DFT results

[r²SCAN] MnO (manganese(II) oxide) (space group #131): net moment = 1.88 μB/atom
[LDA] Pb₂SnS₃ (space group #59), (010) face, 6.2 Å film: electron affinity = 3.82 eV
[AM05] antiperovskite Ba₃SnO (space group #221): volume = 32.0 Å³/atom; vs measured: volume 32.34 Å³/atom (diffraction)
[r²SCAN+SOC] MoSi2-type Au₂Al (space group #139), substitutional Zn on the Al site, 1 in 16 (remark: doubtful: it includes the strain energy of another functional's geometry): substitution energy = 0.60 eV